HSE06 run on Al3BN2P2 in Pm finished: calculated band gap E_g = 0.72 eV
DD-r2SCANH run on Ba₂HFI₂ in P4̄m2 finished: calculated band gap E_g = 5.61 eV
rSCAN run on Li₂BaSnO₄ in I4̄2m finished: calculated band gap E_g = 3.37 eV
HSE06 run on KSc₂FeO₆ in R3̄, lattice parameters set to KLa₂FeO₆ values finished: calculated band gap E_g = 1.71 eV
LDA run on ZnHfN₂ in P3m1 finished: calculated band gap E_g = 2.20 eV
ωB97X run on C₂Br₄S₂ in P2₁/c finished: calculated band gap E_g = 8.47 eV
r2SCAN+D3(BJ) run on Cs₃PS₃ in R3m, uniaxially strained by +0.75% along [11̄00] finished: calculated band gap E_g = 2.76 eV
r2SCAN-L run on LiCu₂Ge in Fm3̄m finished: calculated band gap E_g = 0.00 eV
HSE06 run on LaNaO₂ in R3̄m finished: calculated band gap E_g = 3.28 eV
LDA run on Mg2TiPb in C2/m finished: calculated band gap E_g = 0.00 eV
DD-r2SCANH run on MgB₂C₂ in Pnnm finished: calculated band gap E_g = 2.36 eV
TPSS run on tetragonal yttrium oxyfluoride in P4/nmm finished: calculated band gap E_g = 5.35 eV [lab value: YOF (R-3m): band gap = 7.2 eV (powder)]
LDA run on SrMgZn₂F₈ in Cmmm, (001) in-plane biaxial strain of +0.8% finished: calculated band gap E_g = 4.59 eV
rev-vdW-DF2 run on ordered Si₀.₅Ge₀.₁₂₅Sn₀.₃₇₅ in Pmm2 finished: calculated band gap E_g = 0.00 eV
rev-vdW-DF2 run on Mg₂CdPt₃Zn₂ in Immm finished: calculated band gap E_g = 0.00 eV
N12 run on SrPtGe2Si in I4mm finished: calculated band gap E_g = 0.00 eV
r2SCAN+D4 run on In₂Ga₂AlP₅ in Imm2 finished: calculated band gap E_g = 1.87 eV
WC run on ordered Ge₀.₅Si₀.₅O₂ in Cmmm, (001) in-plane biaxial strain of +2% finished: calculated band gap E_g = 2.91 eV
DD-r2SCANH run on 3R-tungsten disulfide in R3m finished: calculated band gap E_g = 1.56 eV [lab value: optical gap = 2.07 eV (3R)]
LDA (VWN) run on TiNb₃W₂Al₂ in I4mm finished: calculated band gap E_g = 0.00 eV
LDA run on tellurium dioxide in C2 finished: calculated band gap E_g = 3.00 eV [lab value: TeO2 (amorphous): optical gap = 3.37 eV]
HSE06 run on SrBi₂O₆ in P3̄1m finished: calculated band gap E_g = 2.77 eV [lab value: optical gap = 2.0 eV (diffuse reflectance)]
DD-RSH-CAM run on BeLiVO4 in I-4, +2.25% biaxial strain in the (100) plane finished: calculated band gap E_g = 7.47 eV
PBEsol run on LuCo in P2₁/m finished: calculated band gap E_g = 0.00 eV
PBE0 run on Be₂Hg₄TeSe₅ in Cm finished: calculated band gap E_g = 1.71 eV
HSE06 run on KCdAs in P4/nmm finished: calculated band gap E_g = 0.95 eV
PBEsol+DMFT run on ordered Zr₀.₅Ti₀.₅Zn₂ in F4̄3m, (001)-plane biaxial strain: +2.25%, cell clamped out of plane finished: calculated band gap E_g = 0.00 eV
HISS+SOC run on AuAgCu in I4mm finished: calculated band gap E_g = 0.00 eV
HSE06 run on CuGaC₄PN₃ in R3m finished: calculated band gap E_g = 4.42 eV
HSE06 run on WTiS₂Se₂ in R3m finished: calculated band gap E_g = 0.00 eV
HSE06 run on ScIrGa2 in Cmcm, +3% uniaxial strain along [010], other dimensions held finished: calculated band gap E_g = 0.00 eV
r2SCAN run on TaW₂Ru in F4̄3m finished: calculated band gap E_g = 0.00 eV